First-principles data

Nb<sub>2</sub>Mo<sub>2</sub>AgCu<sub>3</sub> intermetallic (space group P4mm), +1.6% biaxial strain in the (001) plane, other dimensions held by r2SCAN => avg. NN distance r<sub>NN</sub> 2.673 angstrom, d<sub>min</sub>(Mo–first shell) 2.633 angstrom, largest Mo–ligand distance in the first coordination shell 3.323 angstrom
ZrSe (zirconium selenide) (space group P6<sub>3</sub>/mmc) by HSE03 => cell volume per atom 19.6 Å3/atom
LaYBi<sub>2</sub> intermetallic (space group P4/mmm) by r2SCAN => bulk modulus B 54 GPa
NaHg intermetallic (space group Pmma), at 4 GPa, started as Pmma by r2SCAN => unit cell dimension a 5.084 angstrom, b lattice parameter 3.134 angstrom, lattice constant c 5.431 angstrom, mass density 8.581 g/cm^3, avg. NN distance r<sub>NN</sub> 3.096 angstrom, smallest separation between any mercury atom and another atom 3.096 angstrom
In2Si2O7 (space group C2/m), -4.5% biaxial strain in the (010) plane by r2SCAN => energy relative to the unstrained structure 41.82 meV atom⁻¹, average in-plane stress (tensile positive) -12.03 GPa
CaYPTe (space group R3m) by SG4 (remark: without LO-TO splitting) => ω<sub>max</sub>(Γ) 254 cm-1
Ag<sub>7</sub>Au intermetallic (space group C2/m) by r2SCAN+rVV10 => E<sub>form</sub> -0.03 eV atom⁻¹
Bi<sub>3</sub>InS<sub>2</sub>Te<sub>4</sub> (space group R3m) by PET-OMat-S+D3(BJ) (machine-learned potential) => cell volume per atom 29.6 Å3/atom
Mn<sub>3</sub>B (manganese boride) (space group I-42m) by MACE-MPA-0 (machine-learned potential) => c<sub>44</sub> 141.4 GPa, VRH Poisson's ratio 0.253, longitudinal sound speed in the polycrystalline material 7.183 km s⁻¹, polycrystalline shear wave velocity 4.133 km s⁻¹, Debye temperature Θ<sub>D</sub> from the average sound velocity 647.4 K
NiPdHg<sub>2</sub> intermetallic (space group P4/mmm) by AM05 => near-Fermi-level density of states (DOS, window half-width ≈ 0.2 eV) 0.377 states/eV per atom
Mn<sub>2</sub>PdFe<sub>9</sub> intermetallic (space group P4/mmm) by r2SCAN (remark: doubtful: it includes the strain energy of another functional's geometry) => E<sub>form</sub> 0.15 eV atom⁻¹
Sn<sub>3</sub>Se<sub>4</sub> (tin selenide) (space group Pbam) by MACE-MPA-0 (machine-learned potential) (remark: doubtful: it relaxed to a cell whose proportions differ from the given one's by over 8%) => cell volume per atom 30.7 Å3/atom
FrKAlAgCl<sub>6</sub> (space group F-43m) by HSE06 => mass density 3.768 g/cm^3, avg. NN distance r<sub>NN</sub> 2.643 angstrom, unit cell dimension a 10.24 angstrom, mean distance d<sub>avg</sub> of the 6 nearest atoms from the Al site 2.342 angstrom
CsCl-type plutonium monosulfide by HSE06 (remark: doubtful) => c<sub>11</sub> 61.89 GPa, c<sub>12</sub> 103.0 GPa, c<sub>44</sub> 31.98 GPa
Fe2Ni9Sn (space group P4/mmm) by r2SCAN => net spin moment 0.95 μB per atom
Mg<sub>6</sub>S<sub>5</sub>Se (space group C2/m) by vdW-DF2 => bulk modulus B 66 GPa
Ti<sub>2</sub>AlN MAX phase, +0.8% uniaxial strain along [0001] by PBEsol+DMFT => largest paramagnetic-state d-shell local moment at long times 0.110 μB, maximum equal-time d-shell moment 1.552 μB, quasiparticle mass enhancement factor m*/m<sub>b</sub> 1.166
V<sub>5</sub>S<sub>4</sub> (vanadium sulfide) (space group I4/m), +1.2% biaxial strain in the (100) plane by PBEsol => cell volume per atom 13.9 Å3/atom; vs expt.: unstrained V5S4 (I4/m): volume 14.47 Å³/atom (diffraction)
B2 PdCu (space group Pm-3m) by SCAN => mean Fermi velocity ⟨v<sub>F</sub>⟩ 3.166 10⁵ m/s
Mo2Ir3Au3 (space group Pmmn) by SOGGA11 (remark: doubtful: it includes the strain energy of another functional's geometry) => E<sub>form</sub> 0.02 eV atom⁻¹
C<sub>10</sub>H<sub>10</sub>Br<sub>4</sub>N<sub>2</sub>Zn (space group P2<sub>1</sub>/c) by rVV10 => electron band mass 3.93 mₑ
Cs4Pd2Te3Se (space group C2/m), Cm order with 0% unlike pairs by r2SCAN+rVV10 => calculated E<sub>gap</sub> 1.26 eV
WSi (tungsten silicide) (space group P2<sub>1</sub>3) by r2SCAN => cell volume per atom 14.4 Å3/atom
Cd4ZnS5 (space group R3m) by r2SCAN => E<sub>form</sub> -0.81 eV atom⁻¹
ordered LaAl<sub>0.5</sub>In<sub>0.5</sub>O<sub>3</sub> (space group R-3), on the lattice of La2ScAlO6 by GW (G₀W₀@PBE) => calculated E<sub>g</sub>^dir 6.727 eV, median optical excitation energy 10.84 eV
Ni<sub>3</sub>IrPt<sub>4</sub> intermetallic (space group I4/mmm) by MS0 => near-Fermi-level density of states (DOS, window half-width ≈ 0.2 eV) 0.696 states/eV per atom, spin polarisation near the Fermi level -14.85 %, largest single-site spin moment (m<sub>max</sub>) 1.151 μB
TiNbCo<sub>2</sub>Cu intermetallic (space group Ama2) by r2SCAN+rVV10 => near-Fermi-level density of states (DOS, window half-width ≈ 0.4 eV) 0.772 states/eV per atom
MnGaGe (manganese gallium germanide) (space group P4/nmm), spins ferromagnetic by r2SCAN-L => near-Fermi-level density of states (DOS, window half-width ≈ 0.4 eV) 0.484 states/eV per atom, spin polarisation near the Fermi level 21.35 %, largest single-site spin moment (m<sub>max</sub>) 2.528 μB; vs expt.: MnGaGe (Cu2Sb type, P4/nmm): ordered moment 1.66 μB (for Mn, M(I) site)
SrMgSn<sub>2</sub>Se<sub>4</sub> (strontium magnesium tin selenide) (space group Imma), Imma order with 62% unlike pairs by HSE06 (remark: doubtful: it includes the strain energy of another functional's geometry) => ΔE vs. P2/m order -18.98 meV atom⁻¹
87R-silicon carbide (space group R3m), +1.5% uniaxial strain along [1-100] by Tersoff (force field) => cell volume per atom 10.5 Å3/atom; vs expt.: unstrained SiC (R3m): volume 10.34 Å³/atom (diffraction)
C<sub>3</sub>H<sub>12</sub>GaN (space group R3m) by HSE06+D3 (remark: doubtful: two programs disagree under rVV10) => lowest optical-branch frequency at the BZ center (negative for an imaginary mode) -34.47 cm-1
Ag<sub>2</sub>CuSbSe<sub>4</sub> (space group Fmm2) by PBEsol => near-Fermi-level density of states (DOS, window half-width ≈ 0.4 eV) 0.415 states/eV per atom